- Pb2CGe (P3m1): GGA-PBEsol B_0 57 GPa
- HfTi6C2N5 (R3m, rhombohedral): MACE-MPA-0 (machine-learned potential) formation energy -1.5 eV per atom
- ferroelectric LiNbO3 (R3c): RPBE calculated minimum direct band gap 3.569 eV [lab value: smallest direct gap = 4.0 eV (single crystal, 298 K, direct transition)]
- InSe, sheet, +1.5% biaxial strain in its plane: HSE06@PBE calculated minimum direct band gap 2.176 eV
- wurtzite silicon carbide, initially wurtzite: GGA-PBE relative energy vs. the R3m polymorph 3.39 meV/atom
- aluminum (Al) (Im-3m, cubic): MACE-MPA-0 (machine-learned potential) cell volume per atom 17 Å3/atom [lab value: Al (Fm-3m): volume = 16.41 Å³/atom (diffraction)]
- Al2AsSb (R3m, rhombohedral): DFT-LDA calculated minimum direct band gap 0.505 eV
- Sb6Se2Te7 (C2/m): rev-vdW-DF2 calculated energy gap 0.0 eV
- CaMnBi2 (P4/nmm, tetragonal), strained +3% in shear between [110] and [001]: PW91 (remark: not the ground state) density of electronic states g(E) within roughly 0.2 eV on either side of the Fermi level 0.694 states/eV per atom, spin polarisation near the Fermi level -25.23 %, maximum local spin moment 4.058 Bohr magnetons, total energy per atom referenced to zero strain 1.532 meV/atom, shear stress component 0.576 GPa [lab value: CaMnBi2 (P4/nmm): ordered moment = 3.73 μB (for Mn, at 10 K, by neutron diffraction, on a powder)]
- marcasite-type ruthenium diantimonide, biaxial ε_∥ = +1.2%, (001) plane: vdW-DF-C09 (remark: without LO-TO splitting) ω_max(Γ) 236 cm⁻¹
- GaAlO3 (R-3, rhombohedral): r²SCAN calculated energy gap 4.5 eV [lab value: GaAlO3 (alloy, R-3c): band gap = 6.45 eV (film, XPS energy-loss onset)]
- Y2GeSiO7 (Cm, monoclinic), biaxial ε_∥ = +2%, (001) plane: GGA-PBEsol conduction-band effective mass 0.47 m0
- InAs (P4/mmm): MACE-MPA-0 (machine-learned potential) cell volume per atom 25 Å3/atom [lab value: InAs (F-43m): volume = 27.79 Å³/atom (diffraction)]
- BeSeO4 (I-4): GW (G0W0 from PBE) calculated energy gap 7.4 eV
- AlIn (R-3m, rhombohedral): GGA-PBE cell volume per atom 22 Å3/atom
- Cs2RbFe2F9 (P63/mmc): PBE+U formation energy -2.9 eV per atom
- KLiTa2S6 (R3, rhombohedral): PBE0@PBE calculated minimum direct band gap 2.109 eV
- IrCu2NiAl4 (Pmm2, orthorhombic): GGA-PBEsol formation energy -0.5 eV per atom
- nickel oxide (NiO), 2D sheet, cell parameters taken from SnO: GGA-PBE work function φ 4.9 eV
- IrCoAl2 (P21, monoclinic): GGA-PBE mean distance d_avg of the 4 nearest atoms from the Al site 2.488 Å
- Hf3ZrO8 (P-42m, tetragonal): GGA-PBE (remark: doubtful) direction-averaged hole mass m_h (harmonic mean) 1.276 m0
- HfTi5N6 (P-1, triclinic), +2.4% equibiaxial strain in (100), other strain components zero: GGA-PBE (remark: doubtful: it relaxed to a cell whose proportions differ from the given one's by over 8%) density of electronic states g(E) within roughly 0.4 eV on either side of the Fermi level 0.430 states/eV per atom, total energy per atom referenced to zero strain 22.01 meV/atom, half-trace of the in-plane stress tensor (compression negative) 13.63 GPa
- AuInO2 (R-3m, rhombohedral), cell parameters taken from AgInO2: MACE-MPA-0 (machine-learned potential) (remark: without LO-TO splitting) ω_max(Γ) 505 cm⁻¹
- HfNb2MoN4 (P2/m, monoclinic), +3% equibiaxial strain in (001), other strain components zero: optB88-vdW density of electronic states g(E) within roughly 0.2 eV on either side of the Fermi level 0.327 states/eV per atom
- Mo2S3Te (P3m1, trigonal): MACE-MPA-0 (machine-learned potential) (remark: doubtful: it includes the strain energy of another functional's geometry) formation energy -0.6 eV per atom
- CuAu-I-type IrMn, biaxial ε_∥ = +2.4%, (110) plane: GGA-PBE density of electronic states g(E) within roughly 0.4 eV on either side of the Fermi level 1.128 states/eV per atom, maximum local spin moment 2.542 Bohr magnetons, total energy per atom referenced to zero strain 18.54 meV/atom, half-trace of the in-plane stress tensor (compression negative) 8.925 GPa
- zinc-blende InP (F-43m), -3% biaxial strain in the (001) plane: Vashishta (force field) total energy per atom referenced to zero strain 13.69 meV/atom, half-trace of the in-plane stress tensor (compression negative) -2.711 GPa
- Cd2MnSeTe2 (Imm2, orthorhombic), biaxial ε_∥ = -3%, (001) plane: GGA-PBEsol (remark: doubtful: the gap is so narrow that the bands may be inverted) direction-averaged hole mass m_h (harmonic mean) 0.091 m0
- stannite-type copper cadmium tin selenide, biaxial ε_∥ = -0.5%, (001) plane: PET-MAD-S 1.6 (machine-learned potential) total energy per atom referenced to zero strain 0.211 meV/atom, half-trace of the in-plane stress tensor (compression negative) -0.276 GPa
- MgHgZnTe3 (Imm2, orthorhombic), ε_[010] = +2%, uniaxial: GGA-PBEsol direction-averaged hole mass m_h (harmonic mean) 0.165 m0, total energy per atom referenced to zero strain 1.661 meV/atom, applied uniaxial stress (σ > 0 for tension) 0.864 GPa
- ZrTi3Si4 (Pmm2, orthorhombic): GGA-PBE length of lattice vector a 3.681 Å, unit-cell edge length b 7.497 Å, cell length c 4.572 Å, ρ_calc 4.569 g/cm3, mean nearest-neighbour distance 2.620 Å
- TiAl3C3 (P63/mmc, hexagonal), biaxial ε_∥ = +2%, (0001) plane: GGA-PBE length of lattice vector a 3.376 Å, cell length c 16.16 Å, ρ_calc 3.432 g/cm3, mean nearest-neighbour distance 2.060 Å, shortest center-to-vertex distance in the Al coordination polyhedron 1.949 Å, longest Al bond length in the first coordination shell 2.062 Å